We ran DFT-HSE06 on orthorhombic potassium metaaluminate (under biaxial strain of +1.6% in the (001) plane, other dimensions fixed) and found that its calculated electronic band gap is 5.61 eV. We ran DFT-HSE06 on BaTeF6 in C2 and found that its calculated smallest direct gap is 6.039 eV. When selenium monosulfide (SeS) in P1 is calculated with r2SCAN+D4 (remark: doubtful), the direction-averaged hole mass m_h (harmonic mean) is 0.812 mₑ. When GeBi2Sb2Te7 in P-3m1 is calculated with DFT (LDA) (remark: doubtful: the gap is so narrow that the bands may be inverted), the direction-averaged hole mass m_h (harmonic mean) is 0.052 mₑ. We ran DFT-PBEsol on Cs2MgSi in Cmcm and found that its mean atomic volume is 40.2 A^3/atom. When Mn2Cd5Ga in Pbam is calculated with DFT-PBEsol, the formation energy from the elements is 0.17 eV per atom. When PuIn3 in P4/mmm (under biaxial strain of +2.4% in the (001) plane, other dimensions fixed) is calculated with DFT-PBEsol (remark: not the ground state; doubtful: the result may have an error that comes from the set-up or the analysis), the highest spin moment of any atom is 5.182 μ_B. We ran PET-OMat-S (machine-learned potential) on Fe3PdNi12 in P4/mmm (+3% shear deformation between [001] and [110]) and found that its E_strained − E_unstrained is 3.930 meV per atom and its σ_shear is 3.735 GPa. When PdIrSi2 in P4mm is calculated with DFT-r2SCAN, the mean atomic volume is 14.0 A^3/atom. We ran HSE06+D3 on C2F6Se in P2_1/m (under 1.5 GPa) and found that its D_calc is 2.997 g/cc, its average nearest-neighbor distance is 1.480 Å, its minimum first-shell coordination distance d_min of C is 1.335 Å and its distance from carbon to the furthest atom in its first coordination sphere is 1.480 Å. We ran r2SCAN+rVV10 on Ni2MnTaO6 in R3 (remark: doubtful: it includes the strain energy of another functional's geometry) and found that its formation energy from the elements is -2.08 eV per atom. We ran DFT (LDA) on MnMo7 in P4/mmm and found that its electronic density of states near the Fermi level (within about 0.2 eV) is 0.893 states/eV per atom, its spin polarization near E_F is 9.23 % and its highest spin moment of any atom is 0.406 μ_B. When Ca5Mn5O13 in P4/m is calculated with DFT-r2SCAN (remark: not the ground state), the formation energy from the elements is -2.62 eV per atom. When HgMnF6 in C2/m is calculated with DFT (LDA), the magnetic moment is 0.38 μ_B/atom. When C26H16O2 in P2_1/c (under 0.5 GPa) is calculated with HSE06+D3, the mean atomic volume is 9.5 A^3/atom. Measurements on C26H16O2 (P21/c) at ambient pressure find a volume of 10.26 Å³/atom (296 K, diffraction). We ran DFT (LDA) on ZnSiAs2 in I-42d (on the lattice of SnSiAs2) and found that its electronic density of states near the Fermi level (within about 0.2 eV) is 0.325 states/eV per atom.